Computed values

tetragonal Tl2TeBr6 [P4/mnc] by B3LYP → computed band gap 3.3 eV [measured: optical gap 2.06 eV (optical)]
CaZn2P2 [P-3m1] by SCAN → computed band gap 1.1 eV